{"formula": "Mn₂AlB₂ MAB phase", "case": "uniaxially strained by -2% along [100]", "xc": "DFT-PBEsol", "DOS near E_F (about ±0.2 eV) [states/eV per atom]": 0.524, "spin polarization P close to the Fermi level [%]": 27.02, "highest spin moment of any atom [μ_B]": 0.404, "strain energy [meV per atom]": 4.122, "longitudinal stress in uniaxial tension (+) or compression (−) [GPa]": -7.406, "experimental value": "unstrained Mn2AlB2 (Cmmm): ordered moment 0.71 μB (for Mn, 1.6 K, neutron powder diffraction)"}
{"formula": "SrPbCu2O2S2", "sg": "P3m1", "xc": "DFT (LDA)", "DOS near E_F (about ±0.2 eV) [states/eV per atom]": 0.766}
{"formula": "HfZrCo2Zn", "sg": "Imm2", "xc": "OFR2", "DOS near E_F (about ±0.2 eV) [states/eV per atom]": 0.880}
{"formula": "ordered Ta₀.₅Nb₀.₅", "sg": "Cmme, #67", "case": "lattice parameters set to TaW values", "xc": "AM05", "DOS near E_F (about ±0.2 eV) [states/eV per atom]": 1.319, "average v_F [10⁵ m/s]": 4.742}
{"formula": "TaAl₅", "sg": "Cm, #8", "xc": "HSE12", "DOS near E_F (about ±0.2 eV) [states/eV per atom]": 0.275}
{"formula": "VIr", "sg": "P4/mmm, #123", "case": "lattice parameters set to VNi values", "xc": "DFT (LDA)", "DOS near E_F (about ±0.2 eV) [states/eV per atom]": 0.895, "average v_F [10⁵ m/s]": 6.057}
{"formula": "Ti₂GaC", "sg": "R3m, #160", "xc": "vdW-DF2", "DOS near E_F (about ±0.2 eV) [states/eV per atom]": 0.376, "average v_F [10⁵ m/s]": 3.954}
{"formula": "MnCoRuSn", "sg": "Pmmm, #47", "xc": "optB88-vdW", "DOS near E_F (about ±0.2 eV) [states/eV per atom]": 0.582, "average v_F [10⁵ m/s]": 2.089, "spin polarization P close to the Fermi level [%]": 76.43, "highest spin moment of any atom [μ_B]": 3.227}
{"formula": "HfNb2", "sg": "Cmmm", "xc": "DFT-PBEsol", "DOS near E_F (about ±0.2 eV) [states/eV per atom]": 1.390, "G_Hill [GPa]": 46.15, "aggregate Young's modulus Y (VRH) [GPa]": 125.2, "Poisson's ratio from the Hill-averaged bulk and shear moduli": 0.357, "polycrystalline longitudinal sound velocity [km/s]": 4.395, "transverse sound velocity v_t of the polycrystalline aggregate [km/s]": 2.074}
{"formula": "TiAgCu2", "sg": "Fm-3m", "xc": "SCAN", "DOS near E_F (about ±0.2 eV) [states/eV per atom]": 0.690, "average v_F [10⁵ m/s]": 3.720}
{"formula": "Zr₂CuAl", "sg": "Pmmm, #47", "xc": "DFT-PBEsol", "DOS near E_F (about ±0.2 eV) [states/eV per atom]": 0.782, "average v_F [10⁵ m/s]": 4.180, "G_Hill [GPa]": 45.89, "aggregate Young's modulus Y (VRH) [GPa]": 121.6, "orientationally averaged unscreened plasma frequency [eV]": 5.111, "orientation-averaged ρλ product [10⁻¹⁶ Ω m²]": 9.568}
{"formula": "Pd₂Pt₂Al", "sg": "C2/m, #12", "xc": "DFT-r2SCAN", "DOS near E_F (about ±0.2 eV) [states/eV per atom]": 0.749, "G_Hill [GPa]": 47.39, "aggregate Young's modulus Y (VRH) [GPa]": 132.4, "Poisson's ratio from the Hill-averaged bulk and shear moduli": 0.397, "polycrystalline longitudinal sound velocity [km/s]": 4.423, "transverse sound velocity v_t of the polycrystalline aggregate [km/s]": 1.829}